{"formula": "rock-salt SnTe", "sg": "Fm-3m", "xc": "r²SCAN", "atomic volume [Å^3/atom]": 32.3, "lab value": "volume = 31.45 Å³/atom (diffraction)"}
{"formula": "Ta2Se5", "sg": "Cmmm", "xc": "PBEsol", "atomic volume [Å^3/atom]": 27.5}
{"formula": "dimolybdenum nitride (Mo2N)", "sg": "R-3m", "case": "4 GPa", "xc": "HSE06", "atomic volume [Å^3/atom]": 11.6, "lab value": "Mo2N (I41/amd) at ambient pressure: volume = 11.76 Å³/atom (diffraction)"}
{"formula": "hexagonal-diamond germanium", "case": "(11-20) in-plane biaxial strain of -1.2%", "xc": "AM05", "atomic volume [Å^3/atom]": 22.8, "lab value": "unstrained Ge (Fd-3m): volume = 22.64 Å³/atom (298 K, diffraction)"}
{"formula": "La2ScCu", "sg": "P4mm", "xc": "LDA", "atomic volume [Å^3/atom]": 24.0}
{"formula": "Ag2PdSn", "sg": "Amm2", "xc": "SG4", "atomic volume [Å^3/atom]": 17.7}
{"formula": "TiPtCu2", "sg": "I4/mmm", "xc": "PBEsol", "atomic volume [Å^3/atom]": 13.2}
{"formula": "Cu2Au2Ag", "sg": "C2/c", "xc": "r²SCAN", "atomic volume [Å^3/atom]": 15.2}
{"formula": "AuInSn", "sg": "Ima2", "xc": "PBEsol", "atomic volume [Å^3/atom]": 22.3}
{"formula": "InAlTe2", "sg": "Cm", "xc": "HSE06", "atomic volume [Å^3/atom]": 32.6}
{"formula": "Mg2CdHgTe4", "sg": "P3m1", "case": "(0001) in-plane biaxial strain of +2%", "xc": "PBEsol", "atomic volume [Å^3/atom]": 34.7}
{"formula": "BaTiV2O8", "sg": "P-3m1", "xc": "HSE06", "atomic volume [Å^3/atom]": 15.5}